First-principles data

Q: What does PET-OMat-S (machine-learned potential) give for hexagonal Zr3Al3C5 (P63/mmc) ((10-10)-plane biaxial strain: -1.5%)?
A: The volume is 12.0 Å³/atom.

Task: estimate the DFT-PBEsol result for trigonal Ga3PAsSb (P3m1).
Answer: formation energy -0.22 eV/atom

Q: What does DFT-PBE give for monoclinic Ge3Si3N8 (Pm) ((100)-plane biaxial strain: +2.4%)?
A: The longest distance from Si to its first shell of neighbours is 1.817 Å and the strain normal to the (100) plane is -1.845 %.

Task: estimate the PBE+U result for TaNb2VO10 (Pm) (at 6 GPa).
Answer: hole mass (harmonic mean over directions) 2.186 m_e

Task: estimate the DFT-PBEsol result for monoclinic ZrMnAu (C2/m) ((010)-plane biaxial strain: -3%).
Answer: longest distance from Au to its first shell of neighbours 3.196 Å and strain normal to the (010) plane 5.446 %

Task: estimate the DFT-PBEsol result for trigonal MgMnO2 (P3m1).
Answer: largest spin moment on one atom 4.386 μB

Task: estimate the rev-vdW-DF2 result for orthorhombic TaW3S8 (Imm2) (cell parameters taken from TaW3Se8).
Answer: mean distance to the nearest neighbour 2.455 Å and mean distance from the S site to its 3 nearest neighbours 2.462 Å

Q: What does PBE+U give for CuCr2O3 (C2/m)?
A: The magnetic moment is 0.17 μB/atom.

Task: estimate the GFN1-xTB (tight binding) result for trigonal MoSSe (P3m1) (remark: doubtful: it relaxed to a cell whose proportions differ from the given one's by over 8%).
Answer: calculated band gap 0.54 eV
Measurements on MoSSe (P3m1) find an optical gap of 1.78 eV (film, 1 layer, 0 K, photoluminescence of the neutral exciton).

Q: What does DFT (LDA) give for chalcopyrite magnesium silicon nitride (I-42d) (under 2.5 GPa)?
A: The volume is 10.3 Å³/atom.

Task: estimate the PBE+U result for cubic barium titanate (uniaxially strained by +4.5% along [001]).
Answer: volume 13.5 Å³/atom
In the lab, unstrained BaTiO3 (Pm-3m) shows a volume of 12.86 Å³/atom (diffraction).

Q: What does DFT-PBE give for monoclinic Nb2AsP (Cm) (uniaxially strained by +0.8% along [100])?
A: The lattice constant a is 12.17 Å, the lattice constant b is 3.404 Å, the lattice constant c is 10.20 Å, the density is 7.171 g/cm³, the mean distance to the nearest neighbour is 2.564 Å and the shortest distance from Nb to its first shell of neighbours is 2.537 Å.

Q: What does PET-OMat-S (machine-learned potential) give for trigonal InGaSb2 (P3m1)?
A: The elastic constant C44 is 17.79 GPa, the Poisson's ratio (Hill average) is 0.272, the Vickers hardness (empirical estimate) is 3.156 GPa, the longitudinal speed of sound in a polycrystal is 3.539 km/s, the transverse speed of sound in a polycrystal is 1.981 km/s and the elastic Debye temperature is 203.9 K.

Q: What does DFT-PBE give for fcc titanium?
A: The density of states within about 0.2 eV of the Fermi level is 1.720 states/eV per atom and the mean Fermi velocity is 3.376 10⁵ m/s.

Task: estimate the MACE-MPA-0+D3(BJ) (machine-learned potential) result for HfZrSn2S8 (C2/m) (+1% uniaxial strain along [010]).
Answer: volume 23.0 Å³/atom

Task: estimate the DFT-PBEsol result for monoclinic Ga2NP (Pm).
Answer: volume 15.4 Å³/atom

Task: estimate the MACE-MPA-0 (machine-learned potential) result for monoclinic IrPtGeSi (Pm) (remark: without LO-TO splitting).
Answer: highest zone-center phonon 368 cm-1

Task: estimate the DFT-r2SCAN result for orthorhombic Pb4SSe3 (Pmmm) (remark: doubtful: it includes the strain energy of another functional's geometry).
Answer: formation energy -0.67 eV/atom

Task: estimate the DFT-PBEsol result for monoclinic K2SbNbO6 (Pm) (remark: doubtful: it relaxed to a cell whose proportions differ from the given one's by over 8%).
Answer: volume 12.7 Å³/atom

Q: What does EAM (force field) give for orthorhombic Ti2NiAl3 (Pmm2)?
A: The volume is 16.1 Å³/atom.

Q: What does DFT-r2SCAN give for rutile titanium dioxide (ε_biax = +3% in the (100) plane, all other strains zero)?
A: The lowest optical phonon at the zone centre (negative if imaginary) is -187.5 cm⁻¹.

Task: estimate the DFT-PBE result for monoclinic In2GeSiO7 (Cm) (ε_biax = +3.6% in the (001) plane, all other strains zero).
Answer: electron effective mass 0.25 m_e

Q: What does AM05 give for tetragonal BaMnSb2 (I4/mmm) (uniaxially strained by -0.75% along [110])?
A: The calculated band gap is 0.00 eV.

Q: What does DFT-PBEsol give for monoclinic PtPdNi2Si4 (Pm) ((001)-plane biaxial strain: -1.6%)?
A: The lattice constant a is 5.271 Å, the lattice constant b is 3.381 Å, the lattice constant c is 5.897 Å, the density is 8.393 g/cm³, the mean distance to the nearest neighbour is 2.332 Å and the shortest distance from Ni to its first shell of neighbours is 2.332 Å.